1. Na3As [Fm-3m], ε_[110] = -0.5%, uniaxial: GGA-PBEsol (remark: without LO-TO splitting) top zone-centre optical mode 179 1/cm
2. B2 IrAl, ε_[111] = -2%, uniaxial: MACE-MPA-0 (machine-learned potential) (remark: without LO-TO splitting) top zone-centre optical mode 295 1/cm
3. L10 PtNi [P4/mmm], at 8 GPa: SevenNet-0 (machine-learned potential) (remark: without LO-TO splitting) top zone-centre optical mode 230 1/cm
4. B2NAs [P-4m2], (110)-plane biaxial strain: +1%: GFN1-xTB (tight binding) (remark: without LO-TO splitting) top zone-centre optical mode 840 1/cm
5. ordered KPbP0.5Sb0.5 [P3m1]: rev-vdW-DF2 (remark: without LO-TO splitting) top zone-centre optical mode 232 1/cm
6. ordered Sn0.75Si0.25O2 [Cmmm]: SevenNet-0 (machine-learned potential) (remark: without LO-TO splitting) top zone-centre optical mode 760 1/cm
7. Sc2InAl2N5 [R-3m]: PET-OMat-S+D3(BJ) (machine-learned potential) (remark: without LO-TO splitting) top zone-centre optical mode 709 1/cm
8. ordered Sn0.25Si0.75O2 [Fmm2]: rigid-ion Morse (force field) (remark: without LO-TO splitting) top zone-centre optical mode 1058 1/cm
9. ordered CdS0.5Se0.5 [P3m1]: PET-OMAD-S (machine-learned potential) (remark: without LO-TO splitting) top zone-centre optical mode 260 1/cm
10. Ta3Ti3C4 [P3m1]: MACE-MPA-0 (machine-learned potential) (remark: without LO-TO splitting) top zone-centre optical mode 636 1/cm
11. InCuGa2O4 [P-6m2]: r²SCAN (remark: without LO-TO splitting) top zone-centre optical mode 730 1/cm
12. Si2N2O [Cmc21], (010)-plane biaxial strain: -1%: PET-OMat-S (machine-learned potential) (remark: without LO-TO splitting) top zone-centre optical mode 1064 1/cm
13. Cs2AgBiCl6 double perovskite [Fm-3m]: r²SCAN (remark: without LO-TO splitting) top zone-centre optical mode 275 1/cm; vs measured: highest zone-centre phonon = 280 cm⁻¹ (single crystal, Raman spectroscopy at 532 nm)
14. trigonal Se [P3121]: PET-MAD-S 1.6+D3(BJ) (machine-learned potential) (remark: without LO-TO splitting) top zone-centre optical mode 222 1/cm; vs measured: highest zone-centre phonon = 237 cm⁻¹ (trigonal selenium, single crystal, A1, Raman)
15. SiS2 [P3121]: PET-OMat-S+D3(BJ) (machine-learned potential) (remark: without LO-TO splitting) top zone-centre optical mode 540 1/cm; vs measured: SiS2 (bulk chain structure of edge-sharing tetrahedra, Ibam): highest zone-centre phonon = 630 cm⁻¹ (Raman)
16. PbZn3Se2Te2 [R3m]: PET-OMat-S (machine-learned potential) (remark: without LO-TO splitting) top zone-centre optical mode 219 1/cm
17. RePdAgIn [F-43m]: MACE-MPA-0 (machine-learned potential) (remark: without LO-TO splitting) top zone-centre optical mode 164 1/cm
18. Ca2AuAs [Fm-3m], under biaxial strain of +3% in the (110) plane, other dimensions fixed: CHGNet 0.3.0 (machine-learned potential) (remark: without LO-TO splitting) top zone-centre optical mode 129 1/cm
19. MgTe [F-43m]: r²SCAN (remark: without LO-TO splitting) top zone-centre optical mode 238 1/cm; vs measured: MgTe (phase not stated): zone-centre TO phonon = 235 cm⁻¹ (300 K, Raman spectroscopy)
20. Li5GaN2Te [P4/mmm]: PET-OMat-S (machine-learned potential) (remark: without LO-TO splitting) top zone-centre optical mode 808 1/cm
21. corundum-type Ga2O3, (0001)-plane biaxial strain: -2.4%: r²SCAN (remark: without LO-TO splitting) top zone-centre optical mode 733 1/cm; vs measured: Ga2O3 (corundum, R-3c): highest zone-centre phonon = 686.7 cm⁻¹ (film, Raman scattering)
22. HfSiC2 [P-4m2]: PET-OMat-S (machine-learned potential) (remark: without LO-TO splitting) top zone-centre optical mode 731 1/cm
23. β-brass (ZnCu) [Pm-3m]: GGA-PBE (remark: without LO-TO splitting) top zone-centre optical mode 196 1/cm
24. Li6MoO6 [R-3]: GGA-PBE (remark: without LO-TO splitting) top zone-centre optical mode 742 1/cm
25. NbO [Pm-3m], (001)-plane biaxial strain: -1%: GGA-PBEsol (remark: without LO-TO splitting) top zone-centre optical mode 546 1/cm
26. MgPbS2 [P4/mmm]: LDA (remark: without LO-TO splitting) top zone-centre optical mode 224 1/cm
27. tetragonal SrTiO3 [I4/mcm]: rigid-ion Morse (force field) (remark: doubtful: this method may have relaxed the cell to another structure than the given one; without LO-TO splitting) top zone-centre optical mode 689 1/cm; vs measured: SrTiO3 (cubic perovskite, Pm-3m): highest zone-centre phonon = 544 cm⁻¹ (single crystal, 300 K, infrared ellipsometry)
28. wurtzite SiGe [P63mc]: MACE-MPA-0 (machine-learned potential) (remark: without LO-TO splitting) top zone-centre optical mode 319 1/cm; vs measured: Si0.5Ge0.5 (diamond-type random alloy, Fd-3m): highest zone-centre phonon = 490 cm⁻¹ (film, 300 K, Raman scattering)
29. InBi2FeO6 [R3]: PET-OMat-S (machine-learned potential) (remark: without LO-TO splitting) top zone-centre optical mode 590 1/cm
30. Ba2MnCoO6 [P4/mmm]: MACE-MPA-0 (machine-learned potential) (remark: without LO-TO splitting) top zone-centre optical mode 455 1/cm
31. MgMnO2 [Cm]: GGA-PBE (remark: not the ground state; without LO-TO splitting) top zone-centre optical mode 533 1/cm
32. TiRh [Pm-3m], lattice parameters set to FeRh values: CHGNet 0.3.0 (machine-learned potential) (remark: without LO-TO splitting) top zone-centre optical mode 118 1/cm